Simulation summary

| formula | space group | theory | result | experiment |
|---|---|---|---|---|
| SrLa2Te3 | P-3m1 | r²SCAN+rVV10 | net spin moment 0.00 μB/atom | - |
| Nb2O5 | Pmmn | r2SCAN | volume 14.0 Å³ per atom | Nb2O5 (C2/c): volume = 11.91 Å³/atom (diffraction) |